Formula & Symmetry & Case & Theory & Remark & Result & lab value \\
\hline
fluorite-type SnO2 & - & - & MACE-MPA-0 (machine-learned potential) & - & VRH shear modulus G 72.04 GPa; Hill-averaged Young's modulus 195.2 GPa; elastic stiffness coefficient c11 534.6 GPa; elastic stiffness coefficient c12 68.10 GPa; elastic stiffness coefficient c44 23.49 GPa; Hill-averaged Poisson ratio 0.354 & SnO2 (P42/mnm): Young's modulus = 233 GPa, Poisson's ratio = 0.29 (single crystal, Voigt-Reuss-Hill average of ultrasonic elastic constants); SnO2 (cassiterite (rutile structure), P42/mnm): shear modulus = 101.8 GPa (298 K, isotropic average) \\
wurtzite InAs & P63mc, no. 186 & - & SevenNet-l3i5+D3(BJ) (machine-learned potential) & - & VRH shear modulus G 20.82 GPa; Hill-averaged Young's modulus 55.35 GPa; elastic stiffness coefficient c11 83.65 GPa; elastic stiffness coefficient c12 41.42 GPa; elastic stiffness coefficient c13 37.13 GPa; elastic stiffness coefficient c33 87.15 GPa & InAs (F-43m): shear modulus = 28 GPa, Young's modulus = 74 GPa \\
Ni3GeSi & Cmcm, no. 63 & - & PET-OMat-S (machine-learned potential) & - & VRH shear modulus G 54.59 GPa; Hill-averaged Young's modulus 147.1 GPa & - \\
Sn2CaSrO6 & P4/mmm, no. 123 & - & MACE-MPA-0 (machine-learned potential) & - & VRH shear modulus G 82.60 GPa; Hill-averaged Young's modulus 208.4 GPa; elastic stiffness coefficient c11 279.7 GPa; elastic stiffness coefficient c12 79.65 GPa; elastic stiffness coefficient c13 77.45 GPa; elastic stiffness coefficient c33 282.8 GPa & - \\
cubic SnCsBr3 & - & - & PBEsol+D3(BJ) & doubtful: differences from other cells or methods may come from unequal k-meshes, smearings or other settings & VRH shear modulus G 9.60 GPa; Hill-averaged Young's modulus 25.30 GPa; elastic stiffness coefficient c11 56.27 GPa; elastic stiffness coefficient c12 6.53 GPa; elastic stiffness coefficient c44 4.43 GPa & - \\
SnCdO3 & Pca21, no. 29 & - & MACE-MPA-0 (machine-learned potential) & - & VRH shear modulus G 54.84 GPa; Hill-averaged Young's modulus 145.6 GPa; Hill-averaged Poisson ratio 0.328; polycrystalline P-wave velocity 5.450 km/s; transverse wave speed cT in a polycrystalline solid 2.760 km/s; Debye temperature derived from elastic moduli 393.0 K & SnCdO3 (perovskite structure, Pnma): longitudinal speed of sound = 6.33 km/s (polycrystal), transverse speed of sound = 3.38 km/s (polycrystal) \\
NbTaRb2O6 & P4/mmm, no. 123 & - & MACE-MPA-0 (machine-learned potential) & - & VRH shear modulus G 112.8 GPa; Hill-averaged Young's modulus 276.9 GPa; elastic stiffness coefficient c11 343.4 GPa; elastic stiffness coefficient c12 81.68 GPa; elastic stiffness coefficient c13 81.25 GPa; elastic stiffness coefficient c33 344.8 GPa & - \\
SiSn & P63mc, no. 186 & - & optB88-vdW & - & VRH shear modulus G 36.33 GPa; Hill-averaged Young's modulus 89.42 GPa; elastic stiffness coefficient c11 109.7 GPa; elastic stiffness coefficient c12 33.37 GPa; elastic stiffness coefficient c13 21.53 GPa; elastic stiffness coefficient c33 126.1 GPa & - \\
ZnMgGe2O6 & R3, no. 146 & - & rigid-ion Morse (force field) & - & VRH shear modulus G 89.67 GPa; Hill-averaged Young's modulus 232.3 GPa; elastic stiffness coefficient c11 383.3 GPa; elastic stiffness coefficient c12 147.9 GPa; elastic stiffness coefficient c13 88.78 GPa; elastic stiffness coefficient c33 309.0 GPa & - \\
SnGeO4 & P-421m, no. 113 & - & DFT-PBEsol & - & VRH shear modulus G 105.1 GPa; Hill-averaged Young's modulus 269.3 GPa; elastic stiffness coefficient c11 252.9 GPa; elastic stiffness coefficient c12 162.2 GPa; elastic stiffness coefficient c13 151.5 GPa & - \\
SnSi4C5 & P3m1, no. 156 & - & PET-OMat-S (machine-learned potential) & - & VRH shear modulus G 152.2 GPa; Hill-averaged Young's modulus 355.9 GPa; elastic stiffness coefficient c11 390.6 GPa; elastic stiffness coefficient c12 81.76 GPa; elastic stiffness coefficient c13 49.85 GPa; elastic stiffness coefficient c33 469.9 GPa & - \\
Ru3W & Pm-3m, no. 221 & - & MACE-MPA-0 (machine-learned potential) & - & VRH shear modulus G 180.5 GPa; Hill-averaged Young's modulus 455.9 GPa; elastic stiffness coefficient c11 507.9 GPa; elastic stiffness coefficient c12 225.9 GPa; elastic stiffness coefficient c44 213.0 GPa; Hill-averaged Poisson ratio 0.263 & - \\
In2PAs & P3m1 & - & MACE-MPA-0 (machine-learned potential) & - & VRH shear modulus G 24.89 GPa; Hill-averaged Young's modulus 65.42 GPa; elastic stiffness coefficient c11 93.38 GPa; elastic stiffness coefficient c12 49.66 GPa; elastic stiffness coefficient c13 32.62 GPa; elastic stiffness coefficient c33 111.1 GPa & - \\
fluorite-type Ga2Pt & - & - & PET-OMat-S (machine-learned potential) & - & VRH shear modulus G 19.68 GPa; Hill-averaged Young's modulus 55.14 GPa; elastic stiffness coefficient c11 114.2 GPa; elastic stiffness coefficient c12 81.92 GPa; elastic stiffness coefficient c44 22.47 GPa & - \\
gamma-Si3N4 & - & - & GFN1-xTB (tight binding) & - & VRH shear modulus G 187.2 GPa; Hill-averaged Young's modulus 447.5 GPa; energy difference ΔE with respect to the P63/m phase 68.28 meV/atom & shear modulus = 148 GPa (γ, spinel, nanoindentation), Young's modulus = 583.8 GPa (cubic spinel (gamma), ceramic, Brillouin scattering) \\
Al2SbAs & P-4m2, no. 115 & fixed Ga2SbAs cell & DFT-r2SCAN & - & VRH shear modulus G 38.07 GPa; Hill-averaged Young's modulus 96.31 GPa; elastic stiffness coefficient c11 126.3 GPa; elastic stiffness coefficient c12 27.77 GPa; elastic stiffness coefficient c13 50.99 GPa & - \\
AlAg2Mg & Fm-3m, no. 225 & - & PET-OMat-S (machine-learned potential) & - & VRH shear modulus G 25.56 GPa; Hill-averaged Young's modulus 69.11 GPa; elastic stiffness coefficient c11 89.34 GPa; elastic stiffness coefficient c12 72.13 GPa; elastic stiffness coefficient c44 50.86 GPa; Hill-averaged Poisson ratio 0.352 & - \\
Ti2CoPtSi2 & P21/m & - & SevenNet-0 (machine-learned potential) & - & VRH shear modulus G 46.13 GPa; Hill-averaged Young's modulus 127.5 GPa & - \\
Al2YLuO6 & P-3m1, no. 164 & - & SevenNet-0 (machine-learned potential) & - & VRH shear modulus G 80.75 GPa; Hill-averaged Young's modulus 210.1 GPa; elastic stiffness coefficient c11 246.9 GPa; elastic stiffness coefficient c12 123.2 GPa; elastic stiffness coefficient c13 143.2 GPa; elastic stiffness coefficient c33 275.6 GPa & - \\
In2O2ClBr & Pmm2, no. 25 & - & DFT (LDA) & - & VRH shear modulus G 23.51 GPa; Hill-averaged Young's modulus 58.85 GPa & - \\
Sn3Si5 & P3m1 & - & GFN1-xTB (tight binding) & - & VRH shear modulus G 19.23 GPa; Hill-averaged Young's modulus 52.55 GPa; elastic stiffness coefficient c11 93.23 GPa; elastic stiffness coefficient c12 45.51 GPa; elastic stiffness coefficient c13 47.74 GPa; elastic stiffness coefficient c33 130.8 GPa & - \\
Pb7S4Se3 & R-3m, no. 166 & - & PET-OMat-S (machine-learned potential) & - & VRH shear modulus G 24.72 GPa; Hill-averaged Young's modulus 63.27 GPa; elastic stiffness coefficient c11 79.59 GPa; elastic stiffness coefficient c12 26.62 GPa; elastic stiffness coefficient c13 37.92 GPa; elastic stiffness coefficient c33 67.42 GPa & - \\
Fe2Pd & Immm, no. 71 & - & PET-OMat-S (machine-learned potential) & doubtful: it relaxed to a cell whose proportions differ from the given one's by over 8% & VRH shear modulus G 39.84 GPa; Hill-averaged Young's modulus 111.0 GPa; Hill-averaged Poisson ratio 0.393; polycrystalline P-wave velocity 5.003 km/s; transverse wave speed cT in a polycrystalline solid 2.098 km/s; Debye temperature derived from elastic moduli 297.9 K & - \\
InGa2YN4 & P3m1 & - & PET-MAD-S 1.6 (machine-learned potential) & - & VRH shear modulus G 37.09 GPa; Hill-averaged Young's modulus 102.4 GPa; elastic stiffness coefficient c11 228.8 GPa; elastic stiffness coefficient c12 93.10 GPa; elastic stiffness coefficient c13 94.60 GPa; elastic stiffness coefficient c33 269.8 GPa & - \\